Computed values

[PET-MAD-S 1.6 (machine-learned potential)] Ti4AsSbBi2 in P2/m: volume = 21.3 Å³/atom
[DFT (LDA)] NbS2 (niobium disulfide) in P63/mmc: volume = 17.5 Å³/atom
[hybrid DFT (HSE06)] Cu2TlAlSe4 in I-4: volume = 23.8 Å³/atom
[SevenNet-l3i5+D3(BJ) (machine-learned potential)] In4AlGaP2As4 in Cm: volume = 25.6 Å³/atom
[DFT (r2SCAN)] BeTe (beryllium telluride) in P42/mnm: volume = 23.8 Å³/atom
[vdW-DF3-opt2] Sr2PbO4-type cadmium stannate: volume = 12.8 Å³/atom; vs observed: volume = 12.51 Å³/atom (diffraction)
[TPSS] CdYAsSe in R3m: volume = 32.1 Å³/atom
[MACE-MPA-0 (machine-learned potential)] BaZnAl3 in I4mm: volume = 23.0 Å³/atom
[SCAN] Ta3W5 in Cmmm: volume = 16.1 Å³/atom
[DFT (PBEsol)] Mg5S2Se3 in Imm2: volume = 24.7 Å³/atom
[DFT (PBEsol)] Sr2CdSb2 in Cmc21: volume = 32.6 Å³/atom
[DFT (PBEsol)] ferroelectric orthorhombic hafnium oxide, ε_[100] = +0.5%, uniaxial: volume = 11.0 Å³/atom; vs observed: unstrained HfO2 (P21/c): volume = 11.53 Å³/atom (diffraction)
[PET-MAD-S 1.6 (machine-learned potential)] CaYIr4 in F-43m: volume = 17.8 Å³/atom
[HSE06+D3] BiSeCl in Pmmn: volume = 30.5 Å³/atom
[PET-OMAD-S (machine-learned potential)] Sn3SSe2 in C2/m: volume = 25.4 Å³/atom
[vdW-DF2] LiSc2BiO6 in R3, under an applied pressure of 8 GPa: volume = 12.2 Å³/atom